When ScPdPtAu (I-4m2) is calculated with DFT (r2SCAN), the reflectance (λ = 450 nm) is 47 %, the reflectance (λ = 550 nm) is 56 %, the reflectance (λ = 633 nm) is 59 % and the reflectance (λ = 650 nm) is 60 %.
We ran DFT (r2SCAN) on ordered Sr2In0.5Ga0.5 (P-1) and found that its Js is 0.001 T and its spin polarization P at the Fermi energy is -77 %.
When K2PdBi2 (Cmcm) is calculated with r2SCAN+rVV10, the avg. Bader charge (K) is 0.75 e, the avg. Bader charge (Pd) is -0.53 e and the avg. Bader charge (Bi) is -0.49 e.
We ran r2SCAN+U on RbUCl6 (R-3m) and found that its electron DOS effective mass is 11 mₑ, its effective density of states in the conduction band at room temperature is 9.5e+20 cm^-3, its energy separation to the next conduction band of the same spin is 0.00 eV, its hole mass is 44 mₑ, its valence band DOS mass is 15 mₑ and its effective valence band density of states (300 K) is 1.5e+21 cm^-3.
We ran r2SCAN+rVV10 on RbNa2Tl3I6 (C2/m) and found that its Vzz(Rb) is -1.86 ×10²¹ V/m², its EFG asymmetry parameter η at the Rb site is 0.99, its magnitude of e²qQ/h at the Rb site is 6.01 MHz, its maximum rubidium nuclear quadrupole resonance (NQR) frequency is 3.46 MHz, its Vzz(Na) is -0.29 ×10²¹ V/m² and its EFG asymmetry parameter η at the Na site is 0.28.
When V5W4Pd (P4/mmm) is calculated with DFT (r2SCAN), the L* value is 80, the CIELAB red-green coordinate a* is 3, the CIELAB yellow-blue coordinate b* is 3 and the chroma (C*ab) is 4.
We ran DFT (r2SCAN) on ordered Mg4.5Zn0.5Ga (P4/mmm) and found that its reflectance (λ = 450 nm) is 82 %, its reflectance (λ = 550 nm) is 82 %, its reflectance (λ = 633 nm) is 85 % and its reflectance (λ = 650 nm) is 85 %.
We ran DFT (r2SCAN) on Li2ReF6 (P42/mnm) and found that its magnitude of e²qQ/h at the Re site is 370 MHz and its maximum rhenium nuclear quadrupole resonance (NQR) frequency is 101 MHz.
When V3PdAu (I4mm) is calculated with DFT (r2SCAN), the magnetic moment is 0.0 μ_B/atom.
We ran DFT (r2SCAN) on A-site-ordered perovskite NaCu3V4O12 and found that its interband imaginary permittivity ε″ at 0.5 eV is 26, its interband imaginary permittivity ε″ at 0.75 eV is 14, its interband imaginary permittivity ε″ at 1 eV is 9.5, its interband imaginary permittivity ε″ at 1.25 eV is 6.5, its interband imaginary permittivity ε″ at 1.5 eV is 5.5 and its interband imaginary permittivity ε″ at 2 eV is 7.8.
When Sc4Au3Al (R-3m) is calculated with DFT (r2SCAN), the L* value is 73, the CIELAB red-green coordinate a* is 1, the CIELAB yellow-blue coordinate b* is 2 and the chroma (C*ab) is 2.
We ran r2SCAN+rVV10 on CrTeI (P3m1) and found that its V/N is 30 Å3/atom.
When Rb4UPu3Te8 (R-3m) is calculated with r2SCAN+rVV10, the magnetic moment is 0.0 μ_B/atom.
When Sc2FeAuC (P4/mmm) is calculated with DFT (r2SCAN), the plasma energy ħω_p is 3.20 eV, the r.m.s. Fermi speed is 4.67 ×10⁵ m/s, the resistivity–mean free path product (ρλ) is 24.2 ×10⁻¹⁶ Ω m², the minimum unscreened plasma frequency is 2.85 eV, the largest principal plasma frequency is 3.79 eV and the resistivity–mean free path product along the best axis is 18.6 ×10⁻¹⁶ Ω m².
When C23H15BrO (P21) is calculated with r2SCAN+rVV10, the Vzz(O) is 17.4 ×10²¹ V/m², the EFG asymmetry parameter η at the O site is 0.66, the magnitude of e²qQ/h at the O site is 10.8 MHz, the maximum oxygen nuclear quadrupole resonance (NQR) frequency is 3.02 MHz, the Vzz(Br) is 72.9 ×10²¹ V/m² and the EFG asymmetry parameter η at the Br site is 0.12.
We ran DFT (r2SCAN) on La2NiPt (P21/m) and found that its platinum 5d occupation number per atom is 8.9 and its occupied Pt 5d band center relative to the Fermi level is -3.65 eV.
We ran DFT (r2SCAN) on Ca2Rh3PtAs4 (P-4m2) and found that its plasma energy ħω_p is 3.78 eV, its r.m.s. Fermi speed is 4.22 ×10⁵ m/s, its resistivity–mean free path product (ρλ) is 15.7 ×10⁻¹⁶ Ω m², its minimum unscreened plasma frequency is 1.93 eV, its largest principal plasma frequency is 4.42 eV and its resistivity–mean free path product along the best axis is 11.5 ×10⁻¹⁶ Ω m².
When SrCaMn2O6 (Cmmm) is calculated with hybrid DFT (HSE06), the theoretical band-gap energy is 2.0 eV.
We ran r2SCAN+U on MgV2O5 (Cmcm) and found that its electron DOS effective mass is 8.6 mₑ, its effective density of states in the conduction band at room temperature is 6.3e+20 cm^-3, its energy separation to the next conduction band of the same spin is 0.00 eV, its hole mass is 11 mₑ, its valence band DOS mass is 19 mₑ and its effective valence band density of states (300 K) is 2e+21 cm^-3.
When Li2PbUSe4 (P2/m) is calculated with DFT (r2SCAN), the formation enthalpy is -1.3 eV per atom.
We ran r2SCAN+rVV10 on C15H16ClCuN3O2 (P-1) and found that its theoretical minimum direct band gap is 1.91 eV.
We ran r2SCAN+rVV10 on SrAm2Se4 (I-42d) and found that its Am–Se nearest-neighbor distance is 2.93 Å and its Sr–Se nearest-neighbor distance is 3.06 Å.
Experiment gives BaAg2SnS4 (I222) a volume of 24.78 Å³/atom (diffraction). When BaAg2SnS4 (I222) is calculated with DFT (r2SCAN), the V/N is 25 Å3/atom.
When Rb2EuCl4 (I4/mmm) is calculated with r2SCAN+rVV10, the avg. Bader charge (Rb) is 0.89 e, the avg. Bader charge (Eu) is 1.55 e and the avg. Bader charge (Cl) is -0.83 e.